DFT results

According to SOGGA, SmCo2Si2 (I4/mmm) has a magnetic moment per atom of 1.13 μ_B/atom.
According to LDA, B1 PuTe(110) surface (4.3 Å slab) has a magnetic moment per atom of 3.00 μ_B/atom.
At the r²SCAN level, a (100) slab of CrRh₃ (~8 Å thick) (remark: doubtful) shows a magnetic moment per atom of 0.51 μ_B/atom.
According to PBEsol, trigonal Ta₂VO₆(112̄0) surface (P3̄1m, no. 162) (7.7 Å slab) has a magnetic moment per atom of 0.26 μ_B/atom.
At the PBEsol level, the (010) surface of Cr5MnRh6 (Cmmm) (5.6 Å film) (remark: not the ground state; doubtful) shows a magnetic moment per atom of 1.06 μ_B/atom.
At the LDA level, trigonal CoAuAgSn₂ (P3m1, no. 156) shows a magnetic moment per atom of 0.00 μ_B/atom.
At the r²SCAN level, a sheet of MnGeTe3 (R-3) (2 layers) shows a magnetic moment per atom of 0.80 μ_B/atom.
At the HSE06 level, tetragonal Ti₂Ag₃(110) surface (P4/nmm, no. 129) (4.7 Å slab) shows a magnetic moment per atom of 0.73 μ_B/atom.
At the r²SCAN level, Ti3Mo (Fm-3m) (remark: doubtful) shows a magnetic moment per atom of 0.65 μ_B/atom.
According to BEEF-vdW, beta-HCoO₂(112̄0) surface (11.4 Å slab) has a magnetic moment per atom of 0.23 μ_B/atom.
At the r²SCAN level, a (100) slab of Ni₂AuZn (around 8 Å in thickness, indices relative to the ordered structure's axes, outermost Au exchanged for Cu) shows a magnetic moment per atom of 0.16 μ_B/atom.
At the HSE06 level, trigonal Rh₂Co(101̄0) surface (P3̄m1, no. 164) (6.8 Å slab) shows a magnetic moment per atom of 1.57 μ_B/atom.
At the PBEsol level, beta-Co₂P₂O₇(110) surface (10.0 Å slab) shows a magnetic moment per atom of 0.55 μ_B/atom.
According to r²SCAN, hexagonal GdPtP (P6̄m2, no. 187) has a magnetic moment per atom of 2.39 μ_B/atom.
At the PBEsol level, rhombohedral Fe₃Ni(0001) surface (R3̄m, no. 166) (4.8 Å slab) shows a magnetic moment per atom of 2.18 μ_B/atom.
At the PBEsol level, Mn2Pd3Au6 (C2/m) shows a magnetic moment per atom of 0.77 μ_B/atom.
According to HSE06, monoclinic V₂GeO₆(100) surface (C2/m, no. 12) (6.9 Å slab) has a magnetic moment per atom of 0.22 μ_B/atom.
At the PBEsol+SOC level, tetragonal UBi₂(100) surface (P4/nmm, no. 129) (4.4 Å slab) (remark: not the ground state) shows a magnetic moment per atom of 0.56 μ_B/atom.
At the PBEsol level, a (101) film of V5W4Ru (about 9 Å thick ({510} on the underlying cubic axes), with Cr for the outermost V) shows a magnetic moment per atom of 0.21 μ_B/atom.
At the HSEsol level, monoclinic Ti₂VSn₂S₁₀ (C2/m, no. 12) shows a magnetic moment per atom of 0.07 μ_B/atom.
According to PBEsol, cubic Tl₂MnBr₆ (Fm3̄m, no. 225) has a magnetic moment per atom of 0.33 μ_B/atom.
At the PBEsol+SOC level, tetragonal RhPtNi₂(100) surface (I4̄m2, no. 119) (3.6 Å slab) shows a magnetic moment per atom of 0.69 μ_B/atom.
At the r²SCAN level, half-Heusler TbPtSb(110) surface (4.6 Å slab) (remark: doubtful: the cell isn't fully relaxed) shows a magnetic moment per atom of 1.98 μ_B/atom.
At the PBEsol level, orthorhombic MnFeB₂ (Pmc2₁, no. 26) shows a magnetic moment per atom of 0.77 μ_B/atom. Measurements on MnFeB2 (alloy, Pnma) find a saturation moment per atom of 0.6816 μB (magnetometry).
At the HISS level, triclinic CuWO₄ (remark: not the ground state) shows a magnetic moment per atom of 0.17 μ_B/atom.
According to PBEsol, a (100) slab of MnAu₃ (approximately 8 Å thick, with Pd on the outermost Au sites) has a magnetic moment per atom of 1.15 μ_B/atom.
At the r²SCAN level, hexagonal TaCrAlC(112̄0) surface (P6̄m2, no. 187) (4.5 Å slab) (remark: doubtful: the cell's symmetry or starting geometry may have kept it from a lower structure) shows a magnetic moment per atom of 0.13 μ_B/atom.
According to PBEsol, trigonal Ir₂RhCo₃(112̄0) surface (P3m1, no. 156) (7.9 Å slab) has a magnetic moment per atom of 0.88 μ_B/atom.
At the r²SCAN level, orthorhombic WVO₄(010) surface (Pbcn, no. 60) (5.5 Å slab) (remark: not the ground state) shows a magnetic moment per atom of 0.50 μ_B/atom.
According to HSE03, tetragonal Sr₂CuFeO₃S(100) surface (P4/nmm, no. 129) (5.8 Å slab) (remark: doubtful: a reported test of magnetic order or of stability may not show what is said of it) has a magnetic moment per atom of 0.62 μ_B/atom.
According to r²SCAN, tetragonal VPt₇(100) surface (I4/mmm, no. 139) (5.8 Å slab) has a magnetic moment per atom of 0.08 μ_B/atom.
At the HISS level, Cu3Au-type MnPd₃(111) surface (8.9 Å slab) shows a magnetic moment per atom of 1.31 μ_B/atom.